According to anisotropic Eliashberg theory in r²SCAN, SrTl2 in P63/mmc has a superconducting transition temperature from anisotropic Eliashberg theory with the r2SCAN functional of 0.0 K.
At the r2SCAN level, YPdAl in Pnma shows a formation energy from the elements of -0.92 eV/atom.
According to r2SCAN, TlSbS2 (thallium antimony sulfide) in P2_1 has a volume per atom of 29.9 Å³/atom. Experiment gives TlSbS2 (P-1) a volume of 26.66 Å³/atom (diffraction).
At the r²SCAN, of the electrons alone, at long wavelengths level, NaAsS2 in P21/c shows a double refraction of 0.425 and an optical refractive index of 2.373.